Q: What does PBE+D3(BJ) give for ordered WS1.5Se0.5 in Cm (+1% isotropic strain within the (100) plane)?
A: The volume is 18.3 A^3/atom.

Task: estimate the MEAM (force field) result for Fe2Ni5 in C2/m (+1.5% isotropic strain within the (001) plane).
Answer: volume 11.5 A^3/atom

Q: What does PBEsol give for ordered Si0.5Ge0.5 in Pmma?
A: The volume is 21.4 A^3/atom.

Task: estimate the PBE+U result for Mg3FeRh8O16 in Cm.
Answer: volume 11.5 A^3/atom

Q: What does PBEsol give for GeScInSe4 in I-4m2 (+1% isotropic strain within the (001) plane)?
A: The volume is 23.8 A^3/atom.

Task: estimate the rev-vdW-DF2 result for boron nitride in Fmm2 (+1.2% isotropic strain within the (010) plane).
Answer: volume 9.2 A^3/atom
Measurements on unstrained BN (F-43m) find a volume of 5.91 Å³/atom (diffraction).

Task: estimate the PBEsol result for InBN2 in R3m (at 5 GPa).
Answer: volume 10.1 A^3/atom

Q: What does PET-OMAD-S (machine-learned potential) give for zirconium mononitride in P63/mmc?
A: The volume is 12.3 A^3/atom.
As measured, ZrN (Fm-3m) has a volume of 11.99 Å³/atom (diffraction).

Task: estimate the MACE-MPA-0 (machine-learned potential) result for CeC3O6H3 in R3m (-1% biaxial strain in the (0001) plane).
Answer: volume 10.5 A^3/atom
Experiment gives unstrained CeC3O6H3 (R3m) a volume of 10.49 Å³/atom (296 K, diffraction).

Task: estimate the PET-OMat-S (machine-learned potential) result for InGaPAs in R3m (+0.75% strain applied along the [0001] axis).
Answer: volume 25.3 A^3/atom

Task: estimate the PBEsol result for PaCl4 in I41/amd.
Answer: volume 25.7 A^3/atom
In the lab, it shows a volume of 26.25 Å³/atom (diffraction).

Q: What does PBEsol give for Ag2FBr in Amm2 (at 8 GPa)?
A: The volume is 16.4 A^3/atom.

Task: estimate the SCAN result for SnSi3C2Ge2 in Pmm2 (+3% isotropic strain within the (001) plane).
Answer: volume 17.2 A^3/atom

Task: estimate the RPBE result for fcc elemental silver.
Answer: volume 18.8 A^3/atom
Measurements on it find a volume of 16.87 Å³/atom (diffraction).

Q: What does PBEsol give for Ba2YPaO6 in Fm-3m (at 2.5 GPa)?
A: The volume is 16.4 A^3/atom.

Task: estimate the r2SCAN result for MnGa in Pm-3m (remark: doubtful).
Answer: volume 14.3 A^3/atom

Q: What does GFN1-xTB (tight binding) give for Mo3SnS4Se4 in Pmm2 (remark: doubtful: it relaxed to a cell whose proportions differ from the given one's by over 8%)?
A: The volume is 19.1 A^3/atom.

Q: What does r2SCAN give for HfTaV4N6 in P3m1 (-0.8% biaxial strain in the (10-10) plane)?
A: The volume is 9.4 A^3/atom.

Q: What does PBEsol give for ordered PbS0.25Se0.75 in P4/mmm?
A: The volume is 27.5 A^3/atom.

Task: estimate the PET-OMat-S (machine-learned potential) result for Cs3As in P63/mmc (remark: doubtful: it relaxed to a cell whose proportions differ from the given one's by over 8%).
Answer: volume 55.1 A^3/atom
Experimentally, Cs3As (P63cm) has a volume of 46.77 Å³/atom (293 K, diffraction).

Task: estimate the rVV10 result for TlSe-type In0.5Ga0.5Se (-3% isotropic strain within the (100) plane).
Answer: volume 25.9 A^3/atom

Task: estimate the r2SCAN result for PdCuSnBi in P3m1.
Answer: volume 20.8 A^3/atom

Q: What does PET-OMat-S (machine-learned potential) give for HfSi4C3Ge2 in I-4m2 (-3% strain applied along the [001] axis)?
A: The volume is 15.3 A^3/atom.

Task: estimate the MACE-MPA-0 (machine-learned potential) result for TaNb2CN2 in P3m1.
Answer: volume 11.2 A^3/atom

Q: What does r2SCAN give for Ba2HfZrO6 in P4/mmm?
A: The volume is 14.7 A^3/atom.

Task: estimate the PBE+D3(BJ) result for copper indium oxide in P4mm.
Answer: volume 12.2 A^3/atom
In experiments on CuInO2 (R-3m), the volume is 13.60 Å³/atom (diffraction).

Task: estimate the PBEsol result for alpha-moly disilicide in I4/mmm.
Answer: volume 13.2 A^3/atom
Experiment gives MoSi2 (I4/mmm) a volume of 13.42 Å³/atom (diffraction).

Q: What does GFN1-xTB (tight binding) give for Sn6Ge3Si in R3m (+1.6% biaxial strain in the (0001) plane)?
A: The volume is 30.0 A^3/atom.

Task: estimate the PBE result for Ga2InN3 in I4/mmm.
Answer: volume 11.0 A^3/atom

Q: What does LAK give for WMo5 in C2/m (+3% isotropic strain within the (100) plane)?
A: The volume is 16.9 A^3/atom.

Task: estimate the MACE-MPA-0 (machine-learned potential) result for TiNbRu2 in Fm-3m.
Answer: volume 15.3 A^3/atom

Task: estimate the PBE+D4 result for In2Ga2SSe3 in P3m1 (+2% isotropic strain within the (0001) plane).
Answer: volume 26.6 A^3/atom